Simulation summary

According to rVV10, trigonal Mo2 Se8 Zr1 in P-3m1 has an atomic volume of 29.2 Å3/atom.
According to rVV10, trigonal Mo1 S3 Te1 Zr1 in P3m1 has an atomic volume of 22.6 Å3/atom.
According to HSE06, tetragonal In2 Se4 Zn1 in P-42m (ε_biax = +2% in the (001) plane) has an atomic volume of 28.1 Å3/atom. When unstrained In2 Se4 Zn1 (I-4) is measured, the volume is 26.60 Å³/atom (diffraction).
At the r2SCAN+SOC level, tetragonal Ge1 Y1 Zr1 in P4/nmm shows an atomic volume of 23.2 Å3/atom.
At the PBEsol level, orthorhombic In1 Mg3 Ni2 Sc4 in Amm2 shows an atomic volume of 19.4 Å3/atom.
According to r2SCAN, orthorhombic Ag1 Ni1 Y1 in Cmcm has an atomic volume of 18.8 Å3/atom.
At the r2SCAN level, cubic O6 Ra2 S1 Zn1 in Fm-3m shows an atomic volume of 12.8 Å3/atom.
At the SevenNet-0 (machine-learned potential) level, triclinic Cd2 S3 Se1 Zn2 in P1 shows an atomic volume of 23.2 Å3/atom.